AuSb2Zn (Cm, #8) / r2SCAN / permittivity at 633 nm (ε1) -8.1 / permittivity at 633 nm (ε2) 21
Ac2H4S2Sr (I4/mmm, #139) / r2SCAN / field gradient Vzz (H) 0.031 ×10²¹ V/m² / field gradient's asymmetry (H) 0.18 / quadrupole coupling size (H) 0.0022 MHz / highest NQR line (H) 0.0017 MHz / field gradient Vzz (S) -0.61 ×10²¹ V/m² / field gradient's asymmetry (S) 0.00
Cu2Sr3 (R-3, #148) / r2SCAN / mean Bader charge (Sr) 1.04 e / mean Bader charge (Cu) -1.57 e
Rb2LiPbF6 (R-3m) / r2SCAN / hole mass (in the ab plane) 23 m_e
MgSb2Sr2 (Cmc21, #36) / r2SCAN+rVV10 / elastic constant (C44) 18.2 GPa / elastic constant (C55) 29.7 GPa / elastic constant (C66) 32.0 GPa
Ta3O8 (Pmma) / r2SCAN / formation energy -2.86 eV per atom
Co3NiO8Tl (C2/m, #12) / r2SCAN+U / hole mass (along a) 1.5 m_e / hole mass (along b) 3.1 m_e
ScSn4Ti6 (R-3m, #166) / r2SCAN / mean Bader charge (Sc) 1.49 e / mean Bader charge (Ti) 0.84 e / mean Bader charge (Sn) -1.63 e
Rh2Ta (Pnma, #62) / r2SCAN / nearest neighbours (Ta–Rh) 2.60 Å
Br8Ca3In2 (C2/m, #12) / r2SCAN+rVV10 / volume 35.9 Å³ per atom
Ca2Pd3AuGa4 (P-4m2) / r2SCAN / nearest neighbours (Pd–Ga) 2.46 Å / nearest neighbours (Au–Ga) 2.55 Å / nearest neighbours (Ca–Ga) 3.29 Å
Cs3HfF8 (I-42m) / r2SCAN / computed whole band gap of the insulating spin 7.38 eV
Al2Se3TeZn (P1, #1) / r2SCAN+rVV10 / hole mass (at 10° from [110]) 0.38 m_e / hole mass (at 12° from the normal to the ab plane) 1.5 m_e / hole mass (at 6° from [1−10]) 11 m_e
La2ZnSi (P21/m) / r2SCAN / shear modulus 28.9 GPa / Young's modulus 73.6 GPa / Poisson ratio 0.27 / density 5.74 g/cm³ / hydrostatic bulk modulus 53.8 GPa / universal anisotropy index 0.67
CaLa2Te3 (Immm, #71) / r2SCAN+rVV10 / interband ε2 (3 eV) 2.1 / interband ε2 (5 eV) 8.7
Ba2InPt2 (Immm, #71) / r2SCAN / interband ε2 (3 eV) 7.6 / interband ε2 (5 eV) 5.6
Ca2MgCu4Ge3 (P-4m2) / r2SCAN / states at the Fermi level per eV per atom of its element (Ca 3d) 0.44 / states at the Fermi level per eV per atom of its element (Cu 3d) 0.12 / states at the Fermi level per eV per atom of its element (Ge 4s) 0.029 / states at the Fermi level per eV per atom of its element (Ge 4p) 0.52
InPdYb (P-62m, #189) / r2SCAN / states at the Fermi level per eV per atom of its element (Yb 5d) 0.52 / states at the Fermi level per eV per atom of its element (Yb 4f) 1.17 / states at the Fermi level per eV per atom of its element (Pd 4d) 0.22 / states at the Fermi level per eV per atom of its element (In 5s) 0.042 / states at the Fermi level per eV per atom of its element (In 5p) 0.72
NpRu2 (Fd-3m, #227) / r2SCAN / volume 17.6 Å³ per atom [measured: volume 17.20 Å³/atom (diffraction)]
AgCrMo2O8 (P-3m1, #164) / r2SCAN+U / electron mass (in the ab plane) 1.6 m_e / electron mass (along c) 29 m_e
LaPdAl4 (Cmcm) / r2SCAN / electrons per atom (filled shells, La 5d) 2.5 / band centre from the Fermi level (filled shells, La 5d) -2.39 eV / electrons per atom (filled shells, La 4f) 0.2 / band centre from the Fermi level (filled shells, La 4f) -1.51 eV / electrons per atom (filled shells, Pd 4d) 9.3 / band centre from the Fermi level (filled shells, Pd 4d) -4.43 eV
Ba2CaH6 (P-3m1, #164) / r2SCAN / field gradient Vzz (Ba) -13.0 ×10²¹ V/m² / field gradient's asymmetry (Ba) 0.00 / quadrupole coupling size (Ba) 74.2 MHz / highest NQR line (Ba) 37.1 MHz / field gradient Vzz (Ca) 2.84 ×10²¹ V/m² / field gradient's asymmetry (Ca) 0.00
B4Ir4Pr (P42/n, #86) / r2SCAN / bulk modulus 245 GPa
Fe3Ta4 (P6/mmm, #191) / r2SCAN / net magnetic moment 0.69 μB per atom